Calculated properties

We ran HSE06 on trigonal Ba₃S₂Te [#164] (on the lattice of Pb3S2Te) and found that its calculated band gap E_g is 1.62 eV. We ran MS1 on orthorhombic Zn₃CdS₄ [#38] (+0.8% biaxial strain in the (001) plane) and found that its calculated band gap E_g is 2.14 eV. Measurements on Cd0.25Zn0.75S (alloy, P63mc) find a band gap of 3.2 eV (film, optical absorption). We ran HLE17 on orthorhombic Ga₂SeTe₂ [#44] (at 4 GPa) and found that its calculated band gap E_g is 1.43 eV. When Ga2SeTe2 (defect zincblende with ordered vacancy planes, F-43m) at ambient pressure is measured, the band gap is 1.22 eV (optical transmission and reflectance). We ran HSE06 on orthorhombic Al₂In₂NAs₃ [#38] and found that its calculated band gap E_g is 0.00 eV. We ran HSE06 on TaVN2 [P321] and found that its calculated band gap E_g is 0.00 eV. We ran CAM-B3LYP on orthorhombic Ga₃InNP₂As [#25] (+3% biaxial strain in the (001) plane) and found that its calculated band gap E_g is 3.22 eV. We ran HSE12 on B32 AlLi (+2.25% biaxial strain in the (110) plane, other dimensions held) and found that its calculated band gap E_g is 0.00 eV. Experimentally, unstrained AlLi (NaTl type, Fd-3m) has a band gap of 0 eV (metallic, no gap). When trigonal Al₆PdY₂ [#164] is calculated with HISS, the calculated band gap E_g is 0.00 eV. When tetragonal NiRhCaSi₂ [#119] (+1.2% uniaxial strain along [110]) is calculated with HSE06, the calculated band gap E_g is 0.00 eV. When orthorhombic PtRb₂S₂ [#71] (on the lattice of K2PtS2) is calculated with HSE06, the calculated band gap E_g is 2.47 eV. When tetragonal TiHfSi₂S₈ [#119] is calculated with r²SCAN0, the calculated band gap E_g is 2.70 eV. When monoclinic Mg₃RbKGeP₄ [#3] (+2.4% uniaxial strain along [001], other dimensions held) is calculated with RS-DDH, the calculated band gap E_g is 1.92 eV.